1. BaAg₂Br₈ in I422, #97, +2% strain applied along the [110] axis: r²SCAN50+SOC (remark: doubtful: it relaxed to a cell whose proportions differ from the given one's by over 8%) ΔE vs. the undeformed cell 0.840 meV atom⁻¹, uniaxial tensile stress (negative in compression) 0.390 GPa
2. AuPS2 in Pm, +2% biaxial strain in the (100) plane: rVV10 computed direct band gap 0.519 eV
3. V₄CrFe in P4/mmm, #123: r²SCAN lowest Γ-point phonon frequency excluding acoustic modes (imaginary reported as negative) 113.9 cm-1
4. NaLi₂BiI₆ in R3, #146: GGA-PBEsol bulk modulus B_0 17 GPa
5. orthorhombic WP₂, ε_biax = -1% in the (100) plane: WC N(E) within ~0.2 eV of E_F 0.186 states/eV per atom
6. CaAg₂S₂ in P-3m1, #164: LDA E_f -0.97 eV per atom
7. Al₃P₂As in P3m1, #156: PBEsol+SOC effective mass of electrons 0.32 m₀
8. CdHOBr in P6₃mc, #186, ε_biax = +1.5% in the (0001) plane: r²SCAN average volume per atom 16.6 A^3/atom
9. CdO in R3m, #160: GGA-PBEsol average volume per atom 16.1 A^3/atom [expt.: CdO (Fm-3m): volume = 12.95 Å³/atom (diffraction)]
10. SrHgIn2Ge in I4mm, -2.4% biaxial strain in the (110) plane, other dimensions held: GGA-PBEsol (remark: without LO-TO splitting) ω_max(Γ) 211 cm-1
11. brannerite-type MnV2O6 in C2/m: r²SCAN E_f -2.47 eV per atom [expt.: formation enthalpy = -2.303 eV/atom (298 K, calorimetry)]
12. corundum-type In₂S₃, +1% biaxial (10-10) strain at constant perpendicular cell length: AM05 computed direct band gap 0.448 eV [expt.: unstrained In2S3 (β, I41/amd): smallest direct gap = 2.03 eV (300 K, optical)]
13. LaZnGa₂ in R-3m, #166: r²SCAN lowest Γ-point phonon frequency excluding acoustic modes (imaginary reported as negative) 79.35 cm-1, 300 K lattice-scattering resistivity in the basal plane 25.30 μΩ·cm, phonon resistivity ρ_ph parallel to c at T = 300 K 33.32 μΩ·cm, electron-phonon mass enhancement parameter λ 0.403, electronic mean free path ℓ at 300 K 7.855 nm
14. Rh2AuAl in P4/mmm: GGA-PBEsol E_f -0.38 eV per atom
15. Al₃BN₄ in P-43m, #215, under 3 GPa pressure: GGA-PBEsol (remark: without LO-TO splitting) ω_max(Γ) 767 cm-1
16. LaRhSi₂ in R-3m, #166: GGA-PBEsol resistivity ρ at 300 K 31.1 μΩ·cm
17. LiLu₂NbO₆ in R3, #146: DD-r²SCANH computed energy gap 6.56 eV
18. MgCd₂Te₃ in Pm, #6: PBEsol+D3(BJ) computed energy gap 1.36 eV
19. Cu₂ZnHfS₂Te₂ in Fmm2, #42, under 4 GPa pressure: GGA-PBEsol average volume per atom 21.5 A^3/atom
20. Pt5Ag4 in I4/mmm: MACE-MPA-0 (machine-learned potential) ω_max(Γ) of the simulation cell 162.8 cm-1
21. SrMgZnGa2 in I-4m2, at 4 GPa: GGA-PBEsol N(E) within ~0.2 eV of E_F 0.401 states/eV per atom
22. K2TiCl6 in P-3m1: GGA-PBEsol average volume per atom 25.5 A^3/atom [expt.: K2TiCl6 (Fm-3m): volume = 26.08 Å³/atom (diffraction)]
23. VPtAl in F-43m, #216, using the TaPtAl cell parameters: r²SCAN average distance from each atom to its closest neighbor 2.613 Å, avg. NN distance at the V site (4 neighbors) 2.613 Å
24. SrCa₂LiN in P4/mmm, #123, using the SrCa₂AgN cell parameters: GGA-PBEsol N(E) within ~0.2 eV of E_F 0.699 states/eV per atom, directionally averaged bare plasma frequency 3.246 eV, in-plane Drude plasma frequency 3.228 eV, bare c-axis plasma frequency ω_p,c 3.281 eV, orientation-averaged ρλ product 18.09 10⁻¹⁶ Ω m², ρλ figure of merit for basal-plane transport 18.52 10⁻¹⁶ Ω m²